First-principles data

Ag4Zr2Se3S3 (Cm) by HSE -> volume 23.8 Å³/atom
monoclinic Ti₂Mg (C2/m) by PET-MAD-S 1.6 (machine-learned potential) -> volume 19.0 Å³/atom
hexagonal zinc monosulfide (P6₃mc), (0001)-plane biaxial strain: +2% by Stillinger-Weber (force field) -> volume 20.1 Å³/atom; vs measured: unstrained ZnS (16-layer polytype, P63mc): volume 19.78 Å³/atom (diffraction)
tetragonal VMo₂W₃ (P4/mmm) by r²SCAN -> volume 15.3 Å³/atom
orthorhombic Pb₃CdSeTe₃ (Amm2) by GFN1-xTB (tight binding) (remark: doubtful: it relaxed to a cell whose proportions differ from the given one's by over 8%) -> volume 28.9 Å³/atom
trigonal GaAl₂Sb₃ (P3m1) by GGA-PBEsol -> volume 29.1 Å³/atom
tetragonal BeHgS₂ (P4̄m2) by vdW-DF3-opt2 -> volume 19.5 Å³/atom
A15 Nb₃Pt by MS1 -> volume 17.0 Å³/atom; vs measured: volume 17.16 Å³/atom (diffraction)
rhombohedral Mg₄ZnO₅ (R3̄m), pressurized to 6 GPa by GGA-PBEsol -> volume 9.1 Å³/atom
tetragonal CaRu₂SiGe (I4mm) by HSE -> volume 17.3 Å³/atom
monoclinic ZrScRh₁₀ (C2/m), uniaxial strain ∥ [100]: -1.5% by GGA-PBEsol -> volume 14.3 Å³/atom
monoclinic FrBrCl (C2/m), pressurized to 1 GPa by PET-MAD-S 1.6+D3(BJ) (machine-learned potential) -> volume 37.7 Å³/atom